When GaAg (Pm-3m) is calculated with PET-OMat-S (machine-learned potential), the volume per atom is 17.8 Å^3/atom. In experiments on GaAg (Pm-3m), the volume is 15.94 Å³/atom (diffraction).

We ran DFT-PBEsol on CaTiO3 (No. 148) and found that its ρ_calc is 3.767 g/cm3, its avg. NN distance rNN is 1.960 angstrom, its a-axis length is 5.273 angstrom, its unit-cell parameter c is 14.93 angstrom and its mean bond length between the Ca site and its 6 nearest neighbours is 2.339 angstrom. Experiment gives CaTiO3 (orthorhombic, Pnma) a density of 4.1 g/cm³.

We ran DFT-PBEsol on Hf2ZrTiO8 (No. 8) (-1.5% strain applied along the [001] axis) and found that its CBM effective mass is 1.00 m_e.

We ran DFT-PBE on 3C-SiC (No. 216) (remark: doubtful: the result may have an error that comes from the set-up or the analysis) and found that its CBM effective mass is 0.30 m_e. Experiment gives SiC (F-43m) an electron mass of 0.31 m_e (zincblende).

When zinc-blende Si0.5Ge0.5 (under biaxial strain of -1.6% in the (001) plane) is calculated with Tersoff (force field), the volume per atom is 20.9 Å^3/atom.

We ran DFT-r2SCAN on ordered PbGe0.75Sn0.25 (No. 156) and found that its DOS near EF (about ±0.2 eV) is 0.244 states/eV per atom.

When ordered Cd0.75Zn0.25Te (No. 65) is calculated with DFT-r2SCAN, the DOS near EF (about ±0.2 eV) is 0.215 states/eV per atom.

We ran DFT-r2SCAN on VWN (Cm) and found that its DOS near EF (about ±0.2 eV) is 0.702 states/eV per atom.

We ran PBE0@PBE on 3R-WSe2 and found that its calculated minimum direct band gap is 2.744 eV. Measurements on WSe2 (P63/mmc) find a smallest direct gap of 1.62 eV (spectroscopic ellipsometry).

We ran DFT-r2SCAN on CuPt-type In0.5Ga0.5As and found that its lowest q = 0 optical phonon frequency ν_opt (minus sign if imaginary) is 53.62 cm^-1.

When YScGaN3 (No. 156) is calculated with DFT-PBE, the ρ_calc is 5.670 g/cm3, the avg. NN distance rNN is 2.265 angstrom, the a-axis length is 3.268 angstrom, the unit-cell parameter c is 7.778 angstrom and the mean bond length between the Ga site and its 6 nearest neighbours is 2.228 angstrom.

When CoSn (No. 194) is calculated with CHGNet 0.3.0 (machine-learned potential) (remark: without LO-TO splitting), the highest optical phonon frequency at Γ is 154 cm^-1.

When InBN2 (No. 189) is calculated with rev-vdW-DF2, the calculated band gap is 1.05 eV.

When TiSiO4 (F-43m) is calculated with DFT-PBEsol (remark: without LO-TO splitting), the highest optical phonon frequency at Γ is 1071 cm^-1.

We ran DFT-PBEsol on AgAsSe2 (No. 166) and found that its DOS near EF (about ±0.2 eV) is 0.155 states/eV per atom and its Fermi-surface average of vF is 5.098 10⁵ m/s.

When Co2Pd (No. 71) is calculated with MEAM (force field), the volume per atom is 12.5 Å^3/atom.